## NaVO3 [R-3]
hybrid DFT (HSE06) results
computed Eg^dir: 4.09 eV
experiment: NaVO3 (C2/c): band gap 3.1 eV (powder, 295 K, diffuse reflectance)

## Ge2SiTe3 [P3m1]
DFT (r2SCAN) results
CBM effective mass: 0.17 m0

## Bi2BrCl5 [C2]
r2SCAN+rVV10 results
computed Eg^dir: 2.60 eV

## SrAlB4 [P6/mmm]
DFT (r2SCAN) results
planar-surface αs: 51 %
LSPR quality factor −ε′/ε″ (λ = 532 nm): 0.00
reflectance R at λ = 532 nm: 42 %
light transmittance τv of a layer of thickness 10 nm under daylight illumination: 40 %
absolute reflectance anisotropy between polarizations at 532 nm: 18 points

## PtAlO2 [P6_3/mmc]
r2SCAN, from the optical spectrum results
plasma frequency of the Drude term: 4.85 eV

## Li2Mo3Ir15 [Cmmm]
time-dependent r2SCAN results
main EELS peak energy (TDDFT): 30.3 eV

## Sr3Rh2Ge2 [I4/mmm]
DFT (r2SCAN) results
calculated density: 4.91 g/cc
atomisation energy per atom: 4.07 eV/atom
density of states at the Fermi energy: 0.47 per eV per atom

## NaCl-type NaI
DFT (r2SCAN) results
cell volume per atom: 33.7 Å3/atom
experiment: volume 33.90 Å³/atom (diffraction)